First-principles data

When C7H6N4S (P-1) at ambient pressure is measured, the volume is 11.13 Å³/atom (100 K, diffraction).
Task: estimate the rVV10 result for C7H6N4S (space group P-1, triclinic) (under 1.5 GPa pressure).
Answer: volume 9.7 Å³/atom

Task: estimate the DFT (PBEsol) result for CoNi5 (space group P2/m) (+1% biaxial strain in the (100) plane).
Answer: lattice constant a 4.215 Å, lattice constant b 2.465 Å, lattice constant c 6.062 Å, density 9.291 g/cm³, mean distance to the nearest neighbour 2.438 Å and shortest distance from Co to its first shell of neighbours 2.441 Å

Task: estimate the DFT (r2SCAN) result for La4Y3AlO12 (space group P-1) (-2.4% biaxial strain in the (100) plane).
Answer: energy relative to the unstrained cell 12.40 meV/atom and mean in-plane stress, positive in tension -5.714 GPa

Task: estimate the HSE12s result for ordered TiP0.5Sb0.5 (space group P6_3/mmc, hexagonal) (+2% strain applied along the [11-20] axis).
Answer: calculated band gap 0.00 eV

Task: estimate the MS2 result for KHfS2 (space group R-3m, rhombohedral) (remark: doubtful: it includes the strain energy of another functional's geometry).
Answer: formation energy -1.58 eV/atom

Task: estimate the hybrid DFT (HSE06) result for CuGeF4 (space group C2/c, monoclinic) (under 9 GPa pressure).
Answer: magnetic moment 0.17 μB/atom

Task: estimate the DFT (PBEsol) result for Zr2AgNiCu2In2 (space group P-4m2).
Answer: volume 16.5 Å³/atom

Task: estimate the DFT (PBEsol) result for Hf2Ni2GaBi (space group P-4m2) (on the lattice of Hf2Pt2GaBi).
Answer: calculated band gap 0.16 eV

Task: estimate the N12 result for SiCl2F3I (space group Cmce, orthorhombic) (under 1 GPa pressure).
Answer: hole mass (harmonic mean over directions) 1.329 m_e

Q: What does DFT (PBEsol) give for Ti2Cu3 (space group I4/mmm, tetragonal)?
A: The density of states within about 0.2 eV of the Fermi level is 0.936 states/eV per atom, the spin polarisation near the Fermi level is -1.80 % and the largest spin moment on one atom is 0.250 μB.

Task: estimate the hybrid DFT (HSE06) result for YCoAlGa (space group Cmc2_1, orthorhombic) (remark: without LO-TO splitting).
Answer: highest zone-center phonon 317 cm-1

Q: What does MS1 give for TiSiC2 (space group Pmc21)?
A: The electron effective mass is 0.96 m_e.

Task: estimate the TPSSh result for BaSrAl4S8 (space group C222, orthorhombic) (-1% (100) biaxial strain).
Answer: calculated band gap 4.78 eV

Task: estimate the r2SCAN+D3(BJ) result for TaW2ReS8 (space group Cm) (+2% uniaxial strain along [001]).
Answer: density of states within about 0.4 eV of the Fermi level 0.332 states/eV per atom, energy relative to the unstrained cell 4.500 meV/atom and uniaxial stress, positive in tension 3.890 GPa

In experiments on CoTeMoO6 (P21212), the volume is 13.04 Å³/atom (298 K, diffraction).
Q: What does r2SCAN+rVV10 give for CoTeMoO6 (space group P2_12_12, orthorhombic) (remark: not the ground state)?
A: The volume is 12.8 Å³/atom.

Task: estimate the DFT (PBEsol) result for OsTl2 (space group Fddd, orthorhombic).
Answer: density 14.04 g/cm³, mean distance to the nearest neighbour 2.658 Å, lattice constant a 7.442 Å, lattice constant b 7.529 Å, lattice constant c 10.12 Å and mean distance from the Tl site to its 10 nearest neighbours 3.316 Å